| Formula | Space group | Case | expt. | Method | Result |
|---|---|---|---|---|---|
| tetragonal La₅Pt₃ | I4/mcm | - | - | PBE | computed band gap 0.0 eV |
| tetragonal BaMgSb₂Zn | I-4m2 | - | - | r²SCAN | formation energy -0.8 eV/atom |
| NaRh4S8 | R3m | - | - | r²SCAN | formation energy -0.5 eV/atom |
| triclinic F₁₈Li₃Ni₄ | P1 | - | - | r2SCAN+U | volume 10 Å³/atom |
| BaCa6 | I4/mmm | - | - | r²SCAN | formation energy 0.0 eV/atom |
| Ba2CuPdO4 | Pmma | - | - | r2SCAN+rVV10 | net magnetic moment 0.0 μB/atom |
| MnWO3F3 | P1 | - | - | r2SCAN+U | net magnetic moment 0.0 μB/atom |
| monoclinic CsH₈Tc | Cc | - | - | r²SCAN | volume 11 Å³/atom |
| TlC4Cl | P1 | - | - | r2SCAN+rVV10 | net magnetic moment 0.0 μB/atom |
| tetragonal KSbSr | P4/nmm | - | - | PBE | formation energy -0.8 eV/atom |
| tetragonal F₂O₂RbTa | P4/mmm | - | - | r2SCAN+rVV10 | density 5.75 g/cm³; energy above competing phases 21 meV/atom; cohesive energy 6.01 eV/atom |
| hexagonal BaBiNa | P-62m | - | - | DD-r2SCANH with spin-orbit coupling | computed band gap 0.9 eV |
| trigonal Ag₂CrO₂ | P-3m1 | - | - | r2SCAN+rVV10 | formation energy -1.4 eV/atom |
| cubic NiSbY | F-43m | - | - | HSE06 | computed band gap 0.4 eV |
| cubic LiPd₂Tl | Fm-3m | - | - | PBE | computed band gap 0.0 eV |
| PdSbTe | P213 | - | volume = 23.27 Å³/atom (diffraction) | r²SCAN | volume 24 Å³/atom |
| orthorhombic PS₃Sc₃ | Pmmm | - | - | r2SCAN+rVV10 | net magnetic moment 0.0 μB/atom |
| orthorhombic AlCoO₄V | Imma | - | - | r²SCAN | net magnetic moment 0.1 μB/atom |
| LiRhTe2 | P-3m1 | - | - | r2SCAN+rVV10 | formation energy -0.7 eV/atom |
| La2(CN2)3 | R-3c | - | - | r2SCAN+rVV10 | volume 19 Å³/atom |
| orthorhombic CaNi₃ScSi₄ | Cmcm | - | - | r²SCAN | density 4.58 g/cm³; energy above competing phases 34 meV/atom; cohesive energy 4.99 eV/atom; states at Fermi level 0.46 per eV per atom |
| cubic Cs₂I₆PbSn | Fm-3m | - | Cs2I6PbSn (alloy, Pnma): band gap = 1.35 eV (film, optical absorption onset) | HSE06 | computed band gap 1.1 eV |
| tetragonal Cs₅GdS₄ | P-42m | - | - | PBE | largest atomic moment 6.91 μB; magnetisation 0.15 T; lead of parallel spins over the best other order 0.0 meV per magnetic atom |
| rhombohedral B₆ClK₃O₁₀ | R3m | - | volume = 12.91 Å³/atom (293 K, diffraction) | r²SCAN | volume 13 Å³/atom |
| Ba4Sb3 | I-43d | - | - | r²SCAN | volume 42 Å³/atom |
| rhombohedral B₃Be₂ | R-3m | - | - | PBE | volume 7 Å³/atom |
| orthorhombic AlSbTeZn | Pmc2₁ | - | - | HSE06 | computed least direct gap 2.09 eV |
| tetragonal Bi₂OSr₄ | I4/mmm | treated as non-magnetic | - | r²SCAN | bulk modulus 42 GPa |
| antifluorite Rb2O | Fm-3m | - | - | G0W0@r2SCAN | least direct gap by G0W0 from r2SCAN 3.79 eV; excess of the least direct gap over the band gap by G0W0 from r2SCAN 0.67 eV |
| tetragonal MnO₄V | I4₁md | - | - | r2SCAN+rVV10 | volume 9 Å³/atom |
| tetragonal Cl₅Sn₂Tl | I4/mcm | - | - | r2SCAN+rVV10 | net magnetic moment 0.0 μB/atom |
| Nb6Co7As7 | R3 | - | - | r²SCAN | formation energy -0.5 eV/atom |